Simulation summary

Crystal, Symmetry, Case, Functional, Remark, Result, measured
cubic potassium tantalate, -, -, HSE06 hybrid DFT, -, theoretical VBM–CBM gap 3.52 eV, "band gap 3.5 eV (powder, diffuse reflectance)"
Pb3P4, P-43m, -, DFT-LDA, without LO-TO splitting, top zone-centre optical mode 276 1/cm, -
InCuY2, Fm-3m, -, HISS, -, wavenumber of the lowest-lying optical phonon at the Brillouin zone centre (negative if imaginary) 63.67 1/cm, -
CoIrZrMg, F-43m, +3% equibiaxial strain in (110), HSE12, without LO-TO splitting, top zone-centre optical mode 321 1/cm, -
Ca2AuN, R3m, -, WC, -, theoretical direct band gap 0.715 eV, -
ZnY3Mg3Si2, P-62m, -, r2SCAN meta-GGA, -, volume 21.6 A^3/atom, -
BaPdO3, P63mc, "+2.4% uniaxial strain along [11-20], other dimensions held", DFT (PBEsol), -, static dielectric constant ε0 15.6, -
LaBr2I, Cmcm, -, HISS, doubtful: it relaxed to a cell whose proportions differ from the given one's by over 8%, theoretical VBM–CBM gap 3.83 eV, -
CdCN2 (cadmium cyanamide), R-3m, under +1.2% shear between [11-20] and [1-100], DFT (PBEsol), -, theoretical VBM–CBM gap 2.24 eV, -
Co3V2, I4/mmm, -, PBEsol+DMFT, -, largest long-lived d-shell local moment in the paramagnetic state 0.481 μ_B; highest instantaneous on-site magnetic moment of the d electrons 1.890 μ_B; ratio of the quasiparticle effective mass to the band mass 1.674, -
HgO (mercuric oxide), I4/m, -, DFT (PBEsol), -, wavenumber of the lowest-lying optical phonon at the Brillouin zone centre (negative if imaginary) 44.83 1/cm; directionally averaged lattice thermal conductivity κL at 300 K 2.246 W/m·K; κL perpendicular to c at 300 K 2.789 W/m·K; lattice thermal conductivity κL along c at 300 K 1.161 W/m·K; orientation-averaged phonon thermal conductivity at 300 K for isotopically pure material 2.250 W/m·K, -
ordered Mo0.375W0.625, C2, at the lattice parameters of Nb3W5, HSE06 hybrid DFT, -, DOS near EF (about ±0.2 eV) 0.350 states/eV per atom, -
In3P2As, I-4m2, -, PBEsol on HSE06 bands + SOC, -, "direction-averaged μe at 300 K 6260 cm² V⁻¹ s⁻¹; electron mobility (⊥ c, 300 K) 6342 cm² V⁻¹ s⁻¹; electron mobility along the c axis at 300 K 6095 cm² V⁻¹ s⁻¹; μh (300 K, directional average) 216.4 cm² V⁻¹ s⁻¹; μh in the basal plane at 300 K 223.9 cm² V⁻¹ s⁻¹; hole mobility μh along [001] at 300 K 201.6 cm² V⁻¹ s⁻¹", -
MgCaCs2F6, Fm-3m, -, r2SCAN meta-GGA, without LO-TO splitting, top zone-centre optical mode 425 1/cm, -
LiSr3, Pm-3m, -, SCAN, -, DOS near EF (about ±0.4 eV) 1.027 states/eV per atom, -
TiMoSi, P-62m, -, DFT-LDA, "doubtful: the average over energy may be far from the value at the Fermi level itself, and can even change the other way", DOS near EF (about ±0.2 eV) 0.950 states/eV per atom, -